Simulation summary

| Formula | Space group | System | experiment | Theory | Computed VBM–CBM gap [eV] |
|---|---|---|---|---|---|
| orthorhombic Li2SiO3 | No. 36 | - | - | PBE+D3(BJ) | 5.4 |
| monoclinic CsBSe3 (001) | No. 14 | d_slab = 11.8 Å | - | PBE0@PBE | 3.3 |
| chalcopyrite CuGaSe2 | I-42d | (110) surface, 3.9 Å film | bulk CuGaSe2 (I-42d): band gap = 1.6 eV | HSE06 | 2.8 |
| CuZnO2 | - | (110)-oriented film, t_film ≈ 8 Å, surface ∥ parent {110}_tet, Pb replacing the outermost Cu | - | HSE03 | 1.6 |
| monoclinic TaNb2N3 (010) | No. 8 | d_slab = 8.8 Å | - | PBEsol | 0.0 |
| ZrTiN2 | P4/mmm | (110) surface, 6.7 Å film | - | PBE | 0.0 |
| half-Heusler LiZnP | - | - | band gap = 2.04 eV (direct) | HSE06 | 1.9 |
| WMo2 | Fmmm | (001) surface, 13.3 Å film | - | optB86b-vdW | 0.0 |
| Ba2Si3Ge | Imm2 | - | - | PBE | 0.0 |
| monoclinic MgCdZn2S4 | No. 8 | - | - | PBEsol | 1.9 |
| orthorhombic Sc2AlN3 | No. 36 | - | - | GW (G0W0@PBE) | 2.0 |
| monoclinic MgPb3I8 | No. 10 | - | - | PBE0@PBE | 3.8 |
| Sc2CS | P3m1 | (11-20) surface, 5.6 Å film | - | HSE06 | 1.7 |
| orthorhombic GaAl2N3 | No. 44 | - | GaAl2N3 (alloy, P63mc): band gap = 4.87 eV (film, optical transmittance and reflectance) | PBEsol | 3.2 |
| PdSn | Pnma | (100) surface, 12.3 Å film | bulk PdSn (B31, Pnma): band gap = 0 eV (a metal, no gap) | PBEsol | 0.0 |
| antifluorite Li2S | - | - | - | MS2 | 3.9 |